First-principles data

CuAu-ordered In0.5Ga0.5Sb in P-4m2 by GGA-PBE → volume 33.2 Å³/atom
O2P2Pb2Zn3 in I4/mmm, -2.4% uniaxial strain along [100] by PBE+D3(BJ) → lattice constant c 18.18 Å, density 7.952 g/cm³, mean distance to the nearest neighbour 2.332 Å, shortest distance from Pb to its first shell of neighbours 2.584 Å, longest distance from Pb to its first shell of neighbours 2.636 Å, mean transverse strain 0.922 %
As2CoFeO8 in C2 by PBE+U → largest spin moment on one atom 4.290 μB
cubic CaTiO3 in Pm-3m, +2% biaxial strain in the (001) plane by PET-OMat-S (machine-learned potential) → energy relative to the unstrained cell 10.03 meV/atom, mean in-plane stress, positive in tension 6.568 GPa
ReNBr in P-6m2 by DFT-LDA → density of states within about 0.2 eV of the Fermi level 0.510 states/eV per atom
Be2CoHf in Fm-3m by GGA-PBE → density of states within about 0.2 eV of the Fermi level 0.445 states/eV per atom, mean Fermi velocity 4.348 10⁵ m/s
rock-salt ScN in Fm-3m, +1.5% biaxial strain in the (001) plane by GGA-PBE → energy relative to the unstrained cell 6.492 meV/atom, mean in-plane stress, positive in tension 5.902 GPa
TiFe3O6 in R3, +2% biaxial strain in the (0001) plane by DFT-LDA → density of states within about 0.2 eV of the Fermi level 0.544 states/eV per atom, spin polarisation near the Fermi level -66.05 %, largest spin moment on one atom 3.406 μB, energy relative to the unstrained cell 6.925 meV/atom, mean in-plane stress, positive in tension 5.806 GPa
platinum silicide (PtSi) in Pm-3m by AM05 (remark: doubtful: it includes the strain energy of another functional's geometry) → formation energy -0.32 eV/atom; vs experimental value: PtSi (Pnma): formation enthalpy = -120 kJ/mol (298.15 K)
PtSeTe in P3m1, -2.4% biaxial strain in the (10-10) plane by rev-vdW-DF2 → volume 21.9 Å³/atom
Li2BiNbO6 in Amm2, -1.5% uniaxial strain along [010] by LAK (remark: doubtful) → mean electron effective mass 0.69 m_e
CsO9W3 in P6/mmm by GGA-PBE → volume 14.4 Å³/atom
GeSi6 in R3m, +1% biaxial strain in the (0001) plane by GGA-PBEsol → volume 20.7 Å³/atom
cadmium pyroborate (Cd2B2O5) in P-1 by PBE+D3 (remark: doubtful) → hole mass (harmonic mean over directions) 4.481 m_e
C2SiZr in P63mc by HSE → computed band gap 1.28 eV
Ag3Sn4 in I4/mmm by GGA-PBEsol → volume 22.1 Å³/atom